DFT results

| Crystal | Symmetry | Case | Method | Remark | Result | experimental value |
|---|---|---|---|---|---|---|
| hexagonal WSiC₂ | P6₃mc, no. 186 | -3% strain applied along the [112̄0] axis | DFT (PBE) | - | DOS within ~0.2 eV of EF 0.373 states/eV per atom; E_strain 12.45 meV per atom; uniaxial stress σ (positive in tension) -10.82 GPa | - |
| Pb3Zr2O7 | I4/mmm | - | DFT (PBEsol) | - | harmonic average of the effective mass of holes over crystal directions 0.526 m_e | - |
| orthorhombic TiNbGe₂ | Cmmm, no. 65 | pressure: 2.5 GPa | MACE-MPA-0 (machine-learned potential) | - | mean atomic volume 16.3 Å^3/atom | - |
| W3MoSe3Te5 | Pm | +0.8% uniaxial strain along [010] | DFT-LDA | - | mean atomic volume 23.0 Å^3/atom | - |
| HfMoN2 | P-3m1 | - | SCAN | - | calculated band-gap energy 0.00 eV | - |
| monoclinic VNb₂N₃ | C2/m, no. 12 | - | r2SCAN meta-GGA | - | mean atomic volume 10.1 Å^3/atom | - |
| rhombohedral LuAgNF | R3m, no. 160 | - | HSE06@PBE | - | calculated direct gap Eg,dir 2.128 eV | - |
| trigonal Ti₄In₂BO | P3̄m1, no. 164 | - | r2SCAN meta-GGA | - | mean atomic volume 15.4 Å^3/atom | - |
| La2Si2O7 | P21/m | +1.5% biaxial strain in the (001) plane | DFT (PBEsol) | - | mean atomic volume 14.9 Å^3/atom | unstrained La2Si2O7 (P-1): volume 13.17 Å³/atom (diffraction) |
| trigonal SbGa₅As₆ | P31m, no. 157 | - | PET-MAD-S 1.6 (machine-learned potential) | - | isotropic shear modulus μ (Hill approximation) 13.31 GPa; Hill-averaged Young's modulus 36.91 GPa; elastic tensor component C11 70.93 GPa; elastic tensor component C12 49.68 GPa; elastic tensor component C13 44.72 GPa; elastic tensor component C33 69.96 GPa | - |
| gallium monophosphide | - | sheared by +1.5% between the [110] and [001] axes | GFN1-xTB (tight binding) | - | E_strain 0.758 meV per atom; shear stress 0.734 GPa | - |
| Al5Sb3As2 | I-4m2 | - | DFT (PBE) | - | density 3.933 g cm⁻³; mean nearest-neighbour (NN) spacing 2.600 Å; unit-cell parameter a 4.273 Å; unit-cell parameter c 30.06 Å; average distance from the Sb site to its 4 nearest neighbors 2.668 Å | - |
| Ag2PdAl | F-43m | - | DFT (PBEsol) | - | mean atomic volume 15.5 Å^3/atom | - |
| cubic calcium zirconium trioxide | Pm3̄m, no. 221 | pressure: 4.5 GPa | r2SCAN meta-GGA | doubtful | harmonic average of the effective mass of holes over crystal directions 1.266 m_e | - |
| rocksalt yttrium monosulphide | - | at the lattice parameters of ErS | DFT (PBEsol) | - | DOS within ~0.2 eV of EF 0.472 states/eV per atom; mean carrier speed at the Fermi energy 8.466 10⁵ m/s | - |
| TiNbSi4 | Amm2 | - | PET-MAD-S 1.6 (machine-learned potential) | - | wavenumber of the lowest-lying optical phonon at the Brillouin zone centre (negative if imaginary) 155.2 cm-1 | - |
| eta-Hf₃N₂ | - | -1% strain applied along the [0001] axis | DFT (PBE) | - | mean transverse strain ε_trans 0.253 % | - |
| alpha-quartz silicon(IV) oxide | - | -2% strain applied along the [0001] axis | non-SCC DFTB (tight binding) | - | E_strain 1.048 meV per atom; uniaxial stress σ (positive in tension) -1.397 GPa | - |
| HfZrS4 | - | sheet | PBE0@PBE | - | conduction band minimum below the vacuum level 4.43 eV | - |
| orthorhombic Pb₂BiNbO₆ | Pmm2, no. 25 | - | HSE06@PBE | - | calculated direct gap Eg,dir 2.650 eV | - |
| HfSnSi2O8 | I-4 | - | DFT (PBEsol) | - | formation energy -2.72 eV/atom | - |
| orthorhombic PtNi₃ | Pmmm, no. 47 | - | DFT (PBEsol) | - | mean atomic volume 11.7 Å^3/atom | - |
| zinc monoxide | - | -2% strain applied along the [112̄0] axis | DFT (PBE) | - | mean atomic volume 12.3 Å^3/atom | unstrained ZnO (P63mc): volume 11.90 Å³/atom (298 K, diffraction) |
| tetragonal ZrAgZnC₂ | I4̄m2, no. 119 | (001)-plane biaxial strain: -0.8% | PET-OMAD-S (machine-learned potential) | - | wavenumber of the lowest-lying optical phonon at the Brillouin zone centre (negative if imaginary) 68.91 cm-1 | - |
| hexagonal BaPtGe | P6̄m2, no. 187 | at the lattice parameters of BaPtSb | DFT (PBE) | - | DOS within ~0.2 eV of EF 0.935 states/eV per atom | - |
| Ge2SbGaTe5 | P3m1 | +3% biaxial strain in the (0001) plane, other dimensions held | rev-vdW-DF2 | doubtful | DOS within ~0.2 eV of EF 0.279 states/eV per atom | - |
| tetragonal SnPbS₂ | P4/mmm, no. 123 | - | HSEsol | doubtful: the step to a band edge, which was taken from another method's bands, may not hold here | calculated band-gap energy 0.00 eV | SnPbS2 (Pnma): optical gap 1.05 eV |
| rhombohedral CaCNSb | R3m, no. 160 | pressure: 1.5 GPa | MACE-MPA-0 (machine-learned potential) | - | wavenumber of the lowest-lying optical phonon at the Brillouin zone centre (negative if imaginary) 91.77 cm-1 | - |
| hexagonal ZrSeTe | P6̄m2, no. 187 | - | DFT (PBE) | doubtful: it includes the strain energy of another functional's geometry | formation energy -1.05 eV/atom | - |
| fluorite-type PtAl2 | Fm-3m | - | PET-OMat-S (machine-learned potential) | - | isotropic shear modulus μ (Hill approximation) 20.03 GPa; Hill-averaged Young's modulus 57.19 GPa; elastic tensor component C11 151.0 GPa; elastic tensor component C12 122.7 GPa; elastic tensor component C44 25.27 GPa | - |
| CuAu-ordered Ga₂AsP | - | - | DFT (PBE) | doubtful | relative permittivity εr (electronic contribution, averaged over directions) 12.87; mean long-wavelength refractive index 3.588 | - |
| ZnAl2SnO6 | P-3m1 | - | PBE+D3 | - | calculated band-gap energy 0.00 eV | - |